Calculated properties

Within DFT (PBEsol), Zn3Mg2O5 (R3m) is found to have a lattice parameter a of 3.227 Å, a cell parameter along the c axis of 39.37 Å, a mass per unit volume of 4.557 g/cm³, an average nearest-neighbor distance of 1.971 Å, a shortest O–neighbor distance in the first coordination shell of 1.964 Å and a first-shell O bond distance (max.) of 1.981 Å.

WMoGeSi3 (Amm2) (-2.25% uniaxial strain along [010]) was studied in DFT (PBE), where its lattice parameter a equals 4.615 Å, its lattice parameter b equals 4.496 Å, its cell parameter along the c axis equals 8.001 Å, its mass per unit volume equals 8.735 g/cm³, its average nearest-neighbor distance equals 2.600 Å and its shortest Ge–neighbor distance in the first coordination shell equals 2.614 Å.

Within rVV10, Ge2As2Te5 (P-3m1) (P-3m1 chemical order, 29% hetero-pairs) is found to have a lattice parameter a of 4.226 Å, a cell parameter along the c axis of 16.88 Å, a mass per unit volume of 5.934 g/cm³ and an average nearest-neighbor distance of 2.961 Å. In the lab, Ge2As2Te5 (trigonal, P-3m1) shows a = 4.084, c = 17.01 Å and a density of 6.3 g/cm³ (X-ray density).

Within DFT (PBE), Ti3Hf2N5 (R-3m) is found to have a lattice parameter a of 3.109 Å, a cell parameter along the c axis of 37.59 Å, a mass per unit volume of 9.034 g/cm³, an average nearest-neighbor distance of 2.176 Å, a shortest Hf–neighbor distance in the first coordination shell of 2.215 Å and a first-shell Hf bond distance (max.) of 2.223 Å.

SnGe (F222) (-1.2% (100) biaxial strain) was studied in DFT (PBEsol), where its lattice parameter a equals 3.069 Å, its lattice parameter b equals 7.526 Å, its cell parameter along the c axis equals 23.24 Å, its mass per unit volume equals 7.102 g/cm³, its average nearest-neighbor distance equals 2.750 Å and its shortest Sn–neighbor distance in the first coordination shell equals 2.805 Å.

Within DFT (PBE), WHfCN (R3m) is found to have a lattice parameter a of 3.168 Å, a cell parameter along the c axis of 15.50 Å, a mass per unit volume of 14.36 g/cm³ and an average nearest-neighbor distance of 2.208 Å.

A 2D form of ReMoS2Se2 was studied in DFT (PBEsol), where its lattice parameter a equals 3.139 Å, its lattice parameter b equals 5.549 Å, its average nearest-neighbor distance equals 2.420 Å and its height difference Δz between the highest and lowest atoms equals 3.433 Å.

MoFeCa2O6 double perovskite was studied in DFT (PBEsol) (remark: doubtful), where its lattice parameter a equals 5.293 Å, its lattice parameter b equals 5.376 Å, its cell parameter along the c axis equals 9.177 Å, its mass per unit volume equals 5.089 g/cm³, its average nearest-neighbor distance equals 2.002 Å and its ∠(a, c) of the conventional cell equals 125.0 degrees. When MoFeCa2O6 (P21/c) is measured, b = 5.522 Å (295 K, powder diffraction, on the paper's own axes).